Simulation summary

Task: estimate the DFT-r2SCAN result for aluminum selenide (R-3) (remark: without LO-TO splitting).
Answer: highest zone-center phonon frequency 394 cm⁻¹

Task: estimate the PET-OMAD-S (machine-learned potential) result for K5AuI4 (C2/m).
Answer: volume 41.7 Å³ per atom

Q: What does MACE-MPA-0 (machine-learned potential) give for MoMn2Al (Fm-3m) (-4.5% (001) biaxial strain, out-of-plane dimension fixed)?
A: The lowest optical phonon at the zone centre (negative if imaginary) is 227.1 cm⁻¹.

Task: estimate the DFT-r2SCAN result for CdZn5Te6 (P3m1) (keeping the MgZn5Te6 lattice).
Answer: lowest optical phonon at the zone centre (negative if imaginary) 23.37 cm⁻¹, mean electronic relative permittivity 7.761 and long-wavelength refractive index (mean over directions) 2.786

Task: estimate the LAK result for CrCdInF6 (P312).
Answer: hole mass (harmonic mean over directions) 1.937 m_e and largest spin moment on one atom 2.849 μB

Q: What does DFT-r2SCAN give for Ti4P5 (I4/m)?
A: The density of states within about 0.2 eV of the Fermi level is 0.345 states/eV per atom.

Q: What does DFT-r2SCAN give for Ta2W4Ti (R-3m)?
A: The volume is 16.4 Å³ per atom.

Q: What does TASK give for Li2Mg2SbBi (P4mm)?
A: The mean electron effective mass is 0.57 electron masses.

Task: estimate the DFT (LDA) result for Ni5Al3 (Cmmm) (biaxial ε_∥ = +2%, (100) plane).
Answer: volume 11.1 Å³ per atom

Task: estimate the WC result for GeHfO4 (C2221) (remark: doubtful: it includes the strain energy of another functional's geometry).
Answer: formation energy -2.46 eV per atom

Q: What does r2SCAN+rVV10 give for YCrF6 (Fm-3m) (remark: doubtful)?
A: The mean electron effective mass is 1.52 electron masses.

Task: estimate the HSE12 result for SrLaAg2Ga2 (P-3m1) (+2.4% uniaxial strain along [11-20]) (remark: without LO-TO splitting).
Answer: highest zone-center phonon frequency 156 cm⁻¹

Q: What does DFT-r2SCAN give for Sc2InAlN4 (P3m1)?
A: The volume is 13.7 Å³ per atom.

Task: estimate the DFT-HSE06 result for ordered Mg0.25Cd0.75S0.25Te0.75 (Pm).
Answer: volume 32.2 Å³ per atom

Task: estimate the r2SCAN+rVV10 result for Hf2ZrNi4Sb4 (I-42m).
Answer: formation energy -0.69 eV per atom

Task: estimate the N12 result for ordered Ga0.5Al0.5N (P4/mmm) (-1.5% [100] uniaxial strain).
Answer: computed smallest direct gap 2.612 eV

Q: What does DFT-PBEsol give for Zn4S3Te (R3m) (-3% uniaxial strain along [0001])?
A: The lowest optical phonon at the zone centre (negative if imaginary) is 37.44 cm⁻¹.

Q: What does WC give for CrNi3 (Pm-3m) (keeping the CrIr3 lattice)?
A: The net magnetic moment is 0.57 μB per atom.

Q: What does PET-MAD-S 1.6+D3(BJ) (machine-learned potential) give for rhodium(III) bromide (C2/m) (at 1 gigapascals)?
A: The volume is 25.0 Å³ per atom.

Q: What does DSH give for MgO (Fm-3m) (+4.5% shear strain between [001] and [110])?
A: The computed smallest direct gap is 8.279 eV.
In experiments on unstrained MgO (rock salt, Fm-3m), the band gap is 7.7 eV.

Task: estimate the DFT-r2SCAN result for Cs2SiS3 (C2/m) (ε = -2.25% along [010], all other strain components zero).
Answer: mean distance to the nearest neighbour 2.571 Å, shortest distance from Cs to its first shell of neighbours 3.469 Å and longest distance from Cs to its first shell of neighbours 3.907 Å

Task: estimate the DFT-r2SCAN result for magnesium cyanamide (R-3m).
Answer: lattice constant a 3.255 Å, lattice constant c 14.13 Å, density 2.472 g/cm³ and mean distance to the nearest neighbour 1.467 Å
Experiment gives it a = 3.273, c = 14.128 Å (powder X-ray diffraction).

Task: estimate the SCAN result for RuCuAl2 (Fm-3m).
Answer: volume 12.8 Å³ per atom

Task: estimate the DFT-HSE06 result for TiWPt6 (P-6m2).
Answer: computed band gap 0.00 eV